{"compound": "tetragonal copper gallium aluminum selenide (Cu2GaAlSe4)", "space_group": "I-4, No. 82", "system": "ε_[100] = -1.5%, uniaxial", "method": "PBE", "hole eff. mass (directional harmonic avg.) [m_0]": 0.220}
{"compound": "rhombohedral ruthenium cobalt silicide (RuCo3Si8)", "space_group": "R-3m, No. 166", "system": "at a pressure of 6 GPa", "method": "r2SCAN", "density of states within about 0.4 eV of the Fermi energy [states/eV per atom]": 0.308}
{"compound": "rhombohedral indium telluride (In3Te4)", "space_group": "R-3m, No. 166", "system": "(0001) in-plane biaxial strain of +2.4%", "method": "LDA", "density of states within about 0.2 eV of the Fermi energy [states/eV per atom]": 0.288, "ΔE vs. the undeformed cell [meV/atom]": 8.325, "⟨σ∥⟩ (tension positive) [GPa]": 1.702}
{"compound": "ScAlN2", "space_group": "Cm", "system": "+3% uniaxial strain along [001], other dimensions held", "method": "LAK", "average electron effective mass [m_0]": 1.46}
{"compound": "tetragonal Ta-Co-Ag compound TaCo2Ag", "space_group": "P4/mmm, No. 123", "method": "MS2", "remark": "doubtful: it includes the strain energy of another functional's geometry", "heat of formation [eV atom⁻¹]": 0.1}
{"compound": "RbKH4N2", "space_group": "Pm", "system": "+1.5% uniaxial strain along [100], other dimensions held", "method": "PBE+D3(BJ)", "average electron effective mass [m_0]": 0.41}
{"compound": "trigonal gallium aluminum arsenide (Ga2AlAs3)", "space_group": "P3m1, No. 156", "system": "(0001) in-plane biaxial strain of +1.5%", "method": "PBEsol", "wavenumber of the lowest-lying optical phonon at the Brillouin zone centre (negative if imaginary) [cm-1]": 54.33}
{"compound": "Hf2SSe3", "space_group": "P3m1", "method": "PET-OMat-S+D3(BJ) (machine-learned potential)", "atomic volume [Å^3/atom]": 24}
{"compound": "SnVGe2", "space_group": "Pmm2", "method": "PBEsol", "computed band-gap energy [eV]": 0.0}
{"compound": "MoCu2Al", "space_group": "F-43m", "method": "LAK", "remark": "doubtful", "heat of formation [eV atom⁻¹]": 0.1}
{"compound": "orthorhombic magnesium zirconium oxide (Mg3Zr2O7)", "space_group": "Cmc2_1, No. 36", "method": "r2SCAN", "ρ_calc [g cm⁻³]": 4.480, "mean nearest-neighbor separation [Å]": 2.015, "cell parameter a [Å]": 18.67, "cell length b [Å]": 5.361, "c-axis lattice parameter [Å]": 5.441, "⟨d⟩ from the Zr site to its 6 NNs [Å]": 2.107}
{"compound": "3C-SiC", "space_group": "F-43m", "method": "AM05", "atomic volume [Å^3/atom]": 10, "experiment": "volume 10.35 Å³/atom (diffraction)"}